First-principles data

Compound, Symmetry, Method, Theoretical band gap [eV], observed
Tl2CuGaO3, No. 8, HSE06+D3, 2.22, -
BaBiO2Cl, No. 63, hybrid DFT (HSE06), 4.37, "band gap 3.71 eV (powder, UV-vis diffuse reflectance)"
RhSeI, No. 186, vdW-DF3-opt2, 0.00, -
Cu3PS4, No. 186, hybrid DFT (HSE06), 1.57, -